Computed values

Q: What does PBEsol give for Ti2CN [P4/nmm] (2 + 2 superlattice)?
A: The density is 5.271 g/cm³, the mean distance to the nearest neighbour is 2.096 Å, the lattice constant a is 3.001 Å, the lattice constant c is 8.517 Å, the mean distance from C to its 6 nearest neighbours is 2.117 Å and the mean distance from N to its 6 nearest neighbours is 2.132 Å.

Q: What does PBEsol give for L10 TiGa [P4/mmm]?
A: The density is 6.462 g/cm³, the mean distance to the nearest neighbour is 2.774 Å, the lattice constant a is 2.777 Å, the lattice constant c is 3.919 Å and the mean distance from the Ga site to its 12 nearest neighbours is 2.775 Å.

Q: What does PBEsol give for rock-salt HfN [Fm-3m]?
A: The density is 14.02 g/cm³, the mean distance to the nearest neighbour is 2.251 Å, the lattice constant a is 4.502 Å and the mean distance from the Hf site to its 6 nearest neighbours is 2.251 Å.
In experiments on it, the density is 14 g/cm³ (theoretical density) and a = 4.527 Å (powder X-ray diffraction).

Q: What does PBEsol give for SnSi7 [P-43m]?
A: The density is 3.031 g/cm³, the mean distance to the nearest neighbour is 2.395 Å, the lattice constant a is 5.569 Å, the mean distance from Sn to its 4 nearest neighbours is 2.526 Å and the mean distance from Si to its 4 nearest neighbours is 2.397 Å.

Task: estimate the PBEsol result for BeO [Fm-3m].
Answer: density 3.499 g/cm³, mean distance to the nearest neighbour 1.811 Å, lattice constant a 3.621 Å and shortest distance from Be to another atom 1.811 Å
Experiment gives BeO (alpha, hexagonal, P63mc) a density of 3 g/cm³.

Task: estimate the PBEsol result for beta1-Ni3Si.
Answer: density 8.174 g/cm³, mean distance to the nearest neighbour 2.448 Å, lattice constant a 3.462 Å and mean distance from the Si site to its 12 nearest neighbours 2.448 Å
In the lab, it shows a density of 7.9 g/cm³ (cubic) and a = 3.506 Å.

Q: What does PBEsol give for face-centered cubic Zr?
A: The density is 6.801 g/cm³, the mean distance to the nearest neighbour is 3.158 Å, the lattice constant a is 4.466 Å and the mean distance from the Zr site to its 12 nearest neighbours is 3.158 Å.
As measured, Zr (hcp, P63/mmc) has a density of 6.49 g/cm³ (298 K).

Task: estimate the PBEsol result for SrMg2As2 [P-3m1].
Answer: density 3.860 g/cm³, lattice constant a 4.400 Å and lattice constant c 7.341 Å

Q: What does PBEsol give for RuB2 [Fddd]?
A: The density is 7.750 g/cm³, the mean distance to the nearest neighbour is 2.018 Å, the lattice constant a is 3.965 Å, the lattice constant b is 6.640 Å, the lattice constant c is 7.988 Å and the mean distance from the B site to its 10 nearest neighbours is 2.295 Å.
Experiment gives RuB2 (Pmmn) a density of 7.567 g/cm³ (X-ray).

Task: estimate the PBEsol result for GaAl2PN4 [I-42m].
Answer: density 3.966 g/cm³, mean distance to the nearest neighbour 1.813 Å, lattice constant a 4.764 Å, lattice constant c 7.773 Å and mean distance from the P site to its 4 nearest neighbours 1.657 Å

Q: What does PBEsol give for W2RuCu [I4/mmm]?
A: The density is 15.73 g/cm³, the mean distance to the nearest neighbour is 2.679 Å, the lattice constant a is 3.788 Å, the lattice constant c is 7.831 Å and the mean distance from the W site to its 12 nearest neighbours is 2.709 Å.

Q: What does PBEsol give for HfRh2In [Fm-3m]?
A: The density is 12.66 g/cm³, the mean distance to the nearest neighbour is 2.771 Å, the lattice constant a is 6.398 Å and the mean distance from the Rh site to its 8 nearest neighbours is 2.771 Å.

Q: What does PBEsol give for Nb2RuCu [I4/mmm]?
A: The density is 9.757 g/cm³, the mean distance to the nearest neighbour is 2.744 Å, the lattice constant a is 3.964 Å, the lattice constant c is 7.591 Å and the mean distance from the Nb site to its 12 nearest neighbours is 2.764 Å.

Task: estimate the PBEsol result for RbO [P6_3/mmc].
Answer: density 4.122 g/cm³, mean distance to the nearest neighbour 2.198 Å, lattice constant a 4.520 Å, lattice constant c 9.240 Å and mean distance from the Rb site to its 6 nearest neighbours 2.877 Å
As measured, RbO (Immm) has a density of 3.65 g/cm³ (273 K).

Task: estimate the PBEsol result for c-BN (uniaxial strain ∥ [110]: -3%).
Answer: density 3.596 g/cm³, mean distance to the nearest neighbour 1.537 Å, shortest distance from B to its first shell of neighbours 1.537 Å, longest distance from B to its first shell of neighbours 1.563 Å and mean transverse strain 0.328 %
As measured, unstrained BN (cubic, zincblende, F-43m) has a density of 3.48 g/cm³ (theoretical density).

Task: estimate the PBEsol result for Sr2PI [R-3m].
Answer: density 4.136 g/cm³, mean distance to the nearest neighbour 3.117 Å, lattice constant a 4.470 Å, lattice constant c 23.18 Å and mean distance from the Sr site to its 3 nearest neighbours 2.993 Å

Task: estimate the PBEsol result for LuCu2Si2 [I4/mmm].
Answer: density 8.055 g/cm³, mean distance to the nearest neighbour 2.451 Å, lattice constant a 3.861 Å, lattice constant c 9.908 Å and mean distance from the Lu site to its 16 nearest neighbours 3.052 Å
In experiments on it, a = 3.907, c = 9.995 Å (ThCr2Si2 type, powder, 300 K, X-ray diffraction).

Task: estimate the PBEsol result for LiCuO2 [C2/m].
Answer: density 4.579 g/cm³, mean distance to the nearest neighbour 1.897 Å, lattice constant a 5.730 Å, lattice constant b 2.701 Å, lattice constant c 5.508 Å and β of the conventional cell 119.3 °

Task: estimate the r2SCAN result for KTaO3 [Pm-3m] (biaxial ε∥ = +1.2%, (001) plane).
Answer: density 6.840 g/cm³, mean distance to the nearest neighbour 2.172 Å, shortest distance from Ta to its first shell of neighbours 1.990 Å, longest distance from Ta to its first shell of neighbours 2.022 Å and strain normal to the (001) plane -0.422 %
Experiment gives unstrained KTaO3 (perovskite, Pm-3m) a density of 6.97 g/cm³.

Q: What does PBEsol give for ScGaN2 [P3m1]?
A: The density is 4.633 g/cm³, the mean distance to the nearest neighbour is 1.984 Å, the lattice constant a is 3.359 Å, the lattice constant c is 5.235 Å and the mean distance from the Ga site to its 4 nearest neighbours is 1.996 Å.

Task: estimate the r2SCAN result for YB6 [Pm-3m].
Answer: density 3.734 g/cm³, mean distance to the nearest neighbour 1.824 Å, lattice constant a 4.089 Å and mean distance from the Y site to its 24 nearest neighbours 3.004 Å
As measured, it has a density of 3.64 g/cm³ (CaB6 type, prepared by boron carbide method) and a = 4.113 Å (cubic, CsCl type).

Q: What does PBEsol give for C [Fd-3m] (uniaxial strain ∥ [001]: -0.8%)?
A: The density is 3.568 g/cm³, the mean distance to the nearest neighbour is 1.537 Å, the shortest distance from C to its first shell of neighbours is 1.537 Å, the longest distance from C to its first shell of neighbours is 1.537 Å and the mean transverse strain is 0.097 %.
Experimentally, unstrained C (diamond, Fd-3m) has a density of 3.516 g/cm³ (293 K, X-ray).

Task: estimate the PBEsol result for Zr3InN4 [Pm-3m].
Answer: density 7.616 g/cm³, mean distance to the nearest neighbour 2.297 Å, lattice constant a 4.593 Å, mean distance from Zr to its 6 nearest neighbours 2.297 Å and mean distance from In to its 6 nearest neighbours 2.297 Å

Q: What does PBEsol give for rock-salt LiCl [Fm-3m]?
A: The density is 2.172 g/cm³, the mean distance to the nearest neighbour is 2.530 Å, the lattice constant a is 5.061 Å and the mean distance from the Li site to its 6 nearest neighbours is 2.530 Å.
When it is measured, the density is 2.07 g/cm³ (theoretical density) and a = 5.14 Å (cubic, 298 K, asymmetric X-ray film method).